First-principles data

crystal & space group & system & experiment & theory & remark & result \\
\hline
BiCa26S27 & I4/mmm & - & - & DFT-r2SCAN & the magnetic order is undecided & net magnetic moment μ 0.02 μ_B/atom \\
elpasolite BiNaCs2Cl6 & - & - & volume = 31.87 Å³/atom (298 K, diffraction) & r2SCAN+rVV10 & - & volume per atom 31.2 Å3/atom \\
Cd3Ag2 & P-3m1 & - & - & r2SCAN+rVV10 & - & net magnetic moment μ 0.00 μ_B/atom \\
ReMoW2C4 (10-10) surface & P3m1 & - & - & RPBE & on the W2MoRe side of (10−10), nearest to W & dissociative adsorption barrier of gas-phase N2 (RPBE) 0.26 eV; activation barrier E_a for N2(ads) dissociation calculated with the RPBE functional 1.06 eV; RPBE energy of the N2 dissociation transition state relative to the gas-phase molecule and clean surface 0.26 eV; final-state energy E_FS for N2 dissociation (adjacent fragments, RPBE) -1.07 eV \\
Th2PtSnGe2 & Imm2 & no spin & - & r2SCAN+rVV10 & - & formation energy from the elements -0.81 eV atom⁻¹ \\
BeCaSi & P63/mmc & - & - & DFT-r2SCAN & - & volumetric mass density 2.25 g/cm³; energy above the convex hull of competing phases 26 meV per atom; E_coh 3.92 eV atom⁻¹; density of states at the Fermi level 0.20 per eV per atom \\
MgY2Te4 & Fd-3m & - & - & mBJ & - & calculated difference between the lowest direct gap and the fundamental band gap in mBJ 0.00 eV \\
Al2Re2Li & I4/mmm & - & - & r2SCAN+rVV10 & - & formation energy from the elements -0.25 eV atom⁻¹ \\
NiCaGe3 (112) surface & I4mm & spin-unpolarized & - & r2SCAN+rVV10 & - & γ_surf 1.05 J/m2 \\
Al2Au5Zr & P4/mmm & - & - & DFT-r2SCAN & the magnetic order is undecided & net magnetic moment μ 0.05 μ_B/atom \\
Al6ReH & Cmcm & spin-unpolarized & - & DFT-r2SCAN & - & formation energy from the elements -0.13 eV atom⁻¹ \\
ZrGa2 & Cmmm & - & - & DFT-r2SCAN & - & volumetric mass density 7.21 g/cm³; energy above the convex hull of competing phases 6 meV per atom; E_coh 4.41 eV atom⁻¹; density of states at the Fermi level 0.31 per eV per atom \\
Sc2AgPTe2 & R3m & - & - & r2SCAN+rVV10 & - & formation energy from the elements -1.11 eV atom⁻¹ \\
Al3AuIr5Zr (118) surface & I4/mmm & - & - & DFT-r2SCAN & - & γ_surf 2.24 J/m2 \\
Al3CoO6 & Pc & - & - & DFT-r2SCAN & - & rigidity modulus 166 GPa; elastic modulus (E) 410 GPa \\
Cu: the Cu(100) surface with 2 Cu and 1 Si added, structure 27e850 & - & - & - & DFT-r2SCAN & - & energy relative to the starting structure -0.72 eV \\